tetragonal Mg2CoH5; r2SCAN; calculated band gap 0.39 eV; vs experiment: band gap = 2.0 eV (empty Mg p-states to valence band edge, X-ray absorption and emission)
columbite-type CaNb2O6; HSE06; calculated band gap 5.47 eV
Mg2InN in P63/mmc; HSE06; calculated band gap 0.00 eV
Al2TeSe2 in I41md; HSE06; calculated band gap 3.29 eV
K2Al2Sb2O7 in P-3m1; HSE06; calculated band gap 4.59 eV
BaGeSi3O9 in P-6c2; HSE06; calculated band gap 6.00 eV
IrSbSe4 in P-1; HSE06; calculated band gap 0.99 eV
Ca2PF in I41/amd; HSE06; calculated band gap 1.84 eV
Pb5Bi2Te8 in P-3m1; r²SCANh; calculated band gap 1.18 eV
Sr2TmBiO6 in P21/c, start: r²SCAN; GW (G₀W₀@r²SCAN) (remark: 4f levels left out); calculated band gap 4.61 eV
BaGa2O4 in P63; r²SCANh; calculated band gap 4.65 eV
Gd2Si2O7 in Pnma; HSE06; calculated band gap 6.87 eV
Sr2GeO4 in P-3m1; HSE06; calculated band gap 4.19 eV
zincblende GaAs; evGW0; calculated band gap 1.56 eV; vs experiment: band gap = 1.42 eV (sphalerite, 298 K)
BaIn2P2 in P21/m; HSE06; calculated band gap 0.95 eV
ScSeS in P-1; HSE06; calculated band gap 1.80 eV
Ag3AuS2 in R-3m; HSE06; calculated band gap 2.70 eV
Mg2HgCdSe4 in I-42m; DD-RSH-CAM with spin-orbit coupling; calculated band gap 2.45 eV
Na3SbO4 in P2/c; r2SCAN; calculated band gap 3.07 eV
ScAl3C3 in P63/mmc; HSE06; calculated band gap 0.75 eV
Mg2ZnS3 in Cc; evGW0; calculated band gap 5.10 eV
Ag2FeSiSe4 in Pmn21; r2SCAN; calculated band gap 0.89 eV
beta-TaON in P21/c, start: r²SCAN; GW (G₀W₀@r²SCAN); calculated band gap 3.07 eV; vs experiment: band gap = 2.5 eV (approximate value)
RbSc(SeO3)2 in P63mc; HSE06; calculated band gap 5.93 eV; vs experiment: optical gap = 4.9 eV (298 K, UV-vis diffuse reflectance)
HfW2O8 in C2/c; HSE06; calculated band gap 5.02 eV
Nb2Fe3Co in P63/mmc; r2SCAN; calculated band gap 0.00 eV
La2(CN2)NCl in Cmmm; HSE06; calculated band gap 2.74 eV
Cs2Mg3SnP4 in Cm; G0W0 with spin-orbit coupling; calculated band gap 1.10 eV
theta-Al2O3; HSE06; calculated band gap 6.57 eV; vs experiment: band gap = 7.4 eV (θ)
Ti3InN in Pm-3m; r²SCAN+rVV10; calculated band gap 0.00 eV
Hg2ZnTe3 in Imm2; HSE06; calculated band gap 0.61 eV
VTe4 in P4/mcc; HSE06; calculated band gap 0.24 eV